crystal; symmetry; system; method; computed band gap [eV]; measured
BiSbSTe2; -; sheet; HSE06@PBE; 1.21; -
rock-salt PbSe; Fm-3m; -; DFT (PBEsol); 0.34; band gap = 0.27 eV (cubic, 300 K)
aluminum chloride; C2/m; under 4 GPa; HSE06@PBE; 6.27; -
Li3VO4; Pmn21; at 3 GPa; HSE06 hybrid DFT; 5.70; Li3VO4 (Pmn21) at ambient pressure: optical gap = 3.87 eV (single crystal, UV-visible transmission edge)